Pb₂CGe (Cm)
functional: r²SCAN
average volume per atom: 24 Å³ per atom

W₂MoSi₆ (C222)
functional: PET-OMAD-S (machine-learned potential)
average volume per atom: 13 Å³ per atom

YGa₅Al₂O₁₂ (R3)
functional: PBEsol
average volume per atom: 10 Å³ per atom

In3Ga2P5 (R3m), -1.5% biaxial strain in the (0001) plane
functional: GFN1-xTB (tight binding)
average volume per atom: 24 Å³ per atom

SnGeSi6 (Amm2), -0.8% uniaxial strain along [010]
functional: GFN1-xTB (tight binding)
average volume per atom: 23 Å³ per atom

Zr₃Nb₃SnSb (R3)
functional: PBEsol
average volume per atom: 20 Å³ per atom

wurtzite CdSe (P6₃mc), under biaxial strain of +1.6% in the (0001) plane
functional: LDA
average volume per atom: 27 Å³ per atom
experiment: unstrained CdSe (P63mc): volume = 28.05 Å³/atom (diffraction)

rutile GeO₂, at 10 gigapascals
functional: PBE+D3
average volume per atom: 9 Å³ per atom
experiment: GeO2 (P42/mnm) at ambient pressure: volume = 9.26 Å³/atom (diffraction)